Cu2HfP2 (P-3m1) was studied in DFT (PBEsol), where its lattice parameter a equals 3.770 Å, its lattice constant c equals 6.084 Å, its mass density equals 8.151 g/cc, its mean nearest-neighbor separation equals 2.356 Å and its shortest nearest-neighbor distance equals 2.284 Å. Measurements on it find a = 3.799, c = 6.16 Å (powder).
Substitutional Li (Li_C) in diamond (C) (1 in 54) was studied in DFT (PBEsol), where its lattice parameter a equals 3.573 Å, its avg. dopant–NN distance (4 neighbors) equals 1.792 Å and its lattice volume change on a per-atom basis equals 1.647 %.
TiZr2S3Se3 (R3, no. 146) was studied in PBE+D3(BJ), where its lattice parameter a equals 6.247 Å, its lattice constant c equals 17.47 Å, its mass density equals 4.754 g/cc, its mean nearest-neighbor separation equals 2.508 Å and its average layer spacing d_avg equals 5.823 Å.
Ni4Co2Fe (R-3m, no. 166) was studied in DFT (PBEsol), where its lattice parameter a equals 2.452 Å, its lattice constant c equals 42.33 Å, its mass density equals 9.235 g/cc, its mean nearest-neighbor separation equals 2.445 Å and its shortest nearest-neighbor distance equals 2.440 Å.
Within r2SCAN meta-GGA, Cu substituting for Cd in ZnCdGeSiO6 (R3) (1 in 4) is found to have a lattice parameter a of 4.931 Å, a lattice constant c of 14.27 Å, an avg. dopant–NN distance (6 neighbors) of 2.211 Å and a lattice volume change on a per-atom basis of -1.953 %.
Within DFT (PBE), Ni6GeSi (P4/mmm, no. 123) is found to have a lattice parameter a of 3.543 Å, a lattice constant c of 7.085 Å, a mass density of 8.454 g/cc, a mean nearest-neighbor separation of 2.479 Å and a Ge–neighbour distance averaged over the 12 closest atoms of 2.529 Å.
PdCuSn2 (Pnnm) was studied in DFT (PBEsol), where its lattice parameter a equals 5.267 Å, its b lattice parameter equals 7.042 Å, its lattice constant c equals 4.099 Å, its mass density equals 8.899 g/cc, its mean nearest-neighbor separation equals 2.654 Å and its shortest nearest-neighbor distance equals 2.634 Å.
InSc4N5 (R-3m, no. 166) was studied in DFT (PBEsol), where its lattice parameter a equals 3.194 Å and its lattice constant c equals 38.80 Å.
Sb-site Pb (Pb_Sb) (site 3 of 3) in BiSbTe2 (P3m1, no. 156) (1 in 9) was studied in PBE+D3(BJ), where its lattice parameter a equals 4.350 Å, its lattice constant c equals 23.77 Å, its avg. dopant–NN distance (3 neighbors) equals 3.027 Å and its lattice volume change on a per-atom basis equals 0.481 %.
Within DFT (PBEsol), F substituting for O (site 1 of 5) in MgZn4O5 (Cm) (1 in 15) is found to have a lattice parameter a of 10.76 Å, a b lattice parameter of 3.252 Å, a lattice constant c of 7.941 Å, an avg. dopant–NN distance (4 neighbors) of 2.173 Å and a lattice volume change on a per-atom basis of 1.966 %.
Bi2Sb2Te5Se (P1, no. 1) was studied in DFT (PBE), where its lattice parameter a equals 4.347 Å, its b lattice parameter equals 7.527 Å and its lattice constant c equals 10.91 Å.
Ti2ZrHfN4 (Pmmm, no. 47) was studied in DFT (PBEsol), where its lattice parameter a equals 3.106 Å, its b lattice parameter equals 4.383 Å and its lattice constant c equals 6.216 Å.